With r²SCAN, we obtain for the (001) surface of Ta4Nb in I4/m (9.8 Å film) an avg. NN distance r_NN of 2.772 angstrom, a z_max − z_min of the slab's atomic positions of 8.030 angstrom and a shortest interatomic distance of 2.726 angstrom.
Calculations on the Mg4Ag3(100) surface in I4/mmm (8.3 Å slab) with MS-PBEl (remark: doubtful: it includes the strain energy of another functional's geometry) yield a γ_surf of 1.04 J m-2.
With PET-OMAD-S (machine-learned potential), we obtain for the (100) surface of HfTi4MoN6 in C2/m (4.5 Å film) a γ_surf of 2.81 J m-2.
Calculations on potassium incorporated on the strontium sublattice (K_Sr) in Ba2SrGe6 in Immm (1 in every 4 substituted) with r²SCAN yield a unit-cell parameter a of 4.836 angstrom, a length of lattice vector b of 7.013 angstrom, a lattice constant c of 16.37 angstrom, a doped-site bond distance d_avg, averaged over the 12 nearest neighbours of 3.523 angstrom and an atomic volume change ΔΩ/Ω_0 of 0.861 %.
Calculations on the Y5AuTe4(001) surface in I4/m (9.1 Å slab) with GGA-PBEsol yield a work function of 3.21 eV.
In the lab, Zr2Ni7 (C2/m) shows a formation enthalpy of -366 kJ/mol (by direct synthesis calorimetry). Calculations on Zr2Ni7 in C2/m with SOGGA (remark: doubtful: it includes the strain energy of another functional's geometry) yield a ΔH_f of -0.45 eV/atom.
With HSE06, we obtain for the PtNiAl2(110) surface in Fm-3m (6.3 Å slab) (remark: doubtful) a work function of 4.86 eV.
With r²SCAN, we obtain for bromine incorporated on the sulfur sublattice (Br_S) (site 2 of 3) in Y3CuSiS7 in P63 (1 in every 14 substituted) an energy of substitution of 1.85 eV.
With MACE-MPA-0 (machine-learned potential), we obtain for the TiIrCoAl(110) surface in P4mm (8.5 Å slab) a γ_surf of 1.80 J m-2.
With GGA-PBEsol, we obtain for SrCo2PAs in I4mm a magnetic moment of 0.11 μB/atom.
In experiments on Ba2BiTaO6 (R-3), the band gap is 3.2 eV (film, 40 nm, optical absorption). Calculations on Zn substituting for Ta in Ba2BiTaO6 in R-3 (1 in 4) with HSE06 yield a calculated width of the largest electronic gap close to E_F of 2.381 eV and a calculated E_LUMO − E_HOMO of 0.000 eV.
Calculations on LuFe2Si2 in I4/mmm with r²SCAN yield a volume of 14.2 Å3/atom.
With vdW-DF-C09, we obtain for bromine incorporated on the sulfur sublattice (Br_S) in CrAg3S4 in I-42m (1 in every 16 substituted) a density of states within about 0.4 eV of the Fermi energy of 0.305 states/eV per atom, a spin polarisation near the Fermi level of 78.23 %, a net magnetic moment of the simulation cell (spin only) of 5 μ_B and a highest spin magnetic moment among all atomic sites of 1.753 μ_B.
With GGA-PBEsol, we obtain for a film with its surfaces parallel to the (10-10) planes of Li3LaAs2 (roughly 11 angstroms thick) an ionisation energy of 3.88 eV.
With r²SCAN, we obtain for CaMgLa2 in P4/mmm a density of states within about 0.4 eV of the Fermi energy of 1.131 states/eV per atom.
With GGA-PBEsol, we obtain for a film with its surfaces parallel to the (10-10) planes of Sc3Pt2Ga3 (with a thickness of about 12 Å, orientation given in the ordered crystal's own axes) a density of states within about 0.2 eV of the Fermi energy of 0.552 states/eV per atom.
Calculations on a sheet of Sn2PtS6 in C2/m (2 layers) with rev-vdW-DF2 yield a cleavage energy E_cl of 0.32 J m-2.
Calculations on the LaCuO3(100) surface in P21/c (12.8 Å slab) with HSE06 yield an ionisation energy of 5.40 eV.
With HISS, we obtain for L12 titanium trialuminide a density of states within about 0.4 eV of the Fermi energy of 0.420 states/eV per atom.
With HISS, we obtain for Zn7Al in I4/mmm a calculated energy gap of 0.00 eV.
With r²SCAN, we obtain for HfPd2In in P4/mmm a unit-cell parameter a of 3.367 angstrom and a lattice constant c of 6.390 angstrom.
Calculations on yttrium incorporated on the gadolinium sublattice (Y_Gd) in GdAl2Si2 in P-3m1 (1 in every 6 substituted) with MACE-MPA-0 (machine-learned potential) yield an energy of substitution of 0.06 eV.
Calculations on the MgPb3S4(10-10) surface in R-3m (3.5 Å slab) with HSE06 yield a calculated minimum direct band gap of 1.061 eV.
Calculations on magnesium incorporated on the aluminum sublattice (Mg_Al) (site 1 of 2) in thiogallate-type cadmium aluminum selenide (1 in every 10 substituted) with r²SCAN+rVV10 (remark: doubtful: it includes the strain energy of another functional's geometry) yield an energy of substitution of 1.08 eV.